First-principles data

formula	symmetry	case	functional	remark	computed band gap [eV]	lab value
TlAsS2	P21/c	-	RPBE	it relaxed far from the starting structure	1.98	band gap 1.8 eV (lorandite)
monoclinic GaBa₂Se₄	P2₁/c, No. 14	-	PBEsol	-	0.99	band gap 1.63 eV (UV/vis/NIR diffuse reflectance)
orthorhombic NaInTe₂O₆	Pbca, No. 61	at the r²SCAN equilibrium geometry	G0W0 from r²SCAN	-	5.12	-
beta-silver iodide	P6₃mc, No. 186	-	HSE06+D3	-	2.52	band gap 2.8 eV
cubic zirconium dioxide	-	-	PBE0	-	5.77	band gap 5.8 eV (cubic fluorite, indirect)
double perovskite cesium sodium iron chloride	Fm3̄m, No. 225	at the r2SCAN+U+rVV10 geometry	PBEsol-1/2	-	1.62	optical gap 2.1 eV (roughly, at room temperature, by optical absorption and photoluminescence, on a single crystal)
PbCrO4	P21/c	on the r2SCAN structure	LC-ωPBE	-	7.68	band gap 2.3 eV
α-manganese molybdate	-	-	RPBE	-	1.76	-
marcasite-type RuP2	Pnnm	-	r²SCAN0	-	1.81	optical gap 1.0 eV (298 K, approximate, sintered sample, diffuse reflectance)
CrNaSi₂O₆ pyroxene	-	-	r²SCANh	-	4.34	-
orthorhombic Fe₂BaSe₃	Pnma, No. 62	-	optB88-vdW	-	0.07	band gap 0.25 eV (single crystal, 300 K, optical conductivity onset from reflectivity)
gamma-tin nitride	-	at the r²SCAN equilibrium geometry	r²SCAN0	-	2.57	band gap 1.6 eV (powder, soft X-ray absorption and emission spectroscopy)
calcite-type gallium borate	R3̄c, No. 167	at the r²SCAN equilibrium geometry	QSGW	-	8.68	-
monoclinic SnGa₄S₇	Pc, No. 7	-	HSE06+D3	-	3.39	band gap 3.1 eV
cubic beryllium telluride (BeTe)	F4̄3m, No. 216	at the r²SCAN equilibrium geometry	r²SCAN's gap plus its shift to 300 K, by r²SCAN's harmonic phonons, and in part a learned potential's expansion of a structure that it relaxed and DFT didn't	-	2.25	band gap 2.8 eV (zinc blende, 300 K, indirect, optical reflection)
Bi4Si3O12	I-43d	-	r²SCAN, corrected for spin-orbit coupling	-	3.97	optical gap 4.35 eV (single crystal, transmission cut-off wavelength)
monoclinic bismuth manganite (BiMnO₃)	C2/c, No. 15	-	MS2	-	0.36	band gap 0.9 eV (monoclinic distorted perovskite, powder, soft X-ray emission and absorption)
monoclinic antimony telluroiodide (SbTeI)	C2/m, No. 12	-	HSEsol	-	1.15	SbTeI (phase not stated): optical gap 1.25 eV (along c, E parallel to c)
monoclinic Pb₂RbCl₅	P2₁/c, No. 14	-	PBEsol	-	3.52	band gap 4.83 eV (monoclinic)
tetragonal LaOCl	P4/nmm	on the r2SCAN structure	DD-RSH-CAM with spin-orbit coupling	-	6.93	-
rhombohedral BaLiB₉O₁₅	R3̄c, No. 167	-	vdW-DF3-opt2	-	5.41	-
tetragonal Mn₂BaSb₂	I4/mmm, No. 139	-	HSEsol	-	0.73	band gap 0.41 eV (tetragonal ThCr2Si2-type, four-probe electrical resistivity)
zircon-type neodymium vanadate	-	at the r²SCAN equilibrium geometry	DD-RSH-CAM	4f levels left out	6.21	optical gap 3.72 eV (zircon, single crystal, 298 K, UV-vis absorption)
Bi2Ge3O9	P63/m	-	PBE0	-	5.40	-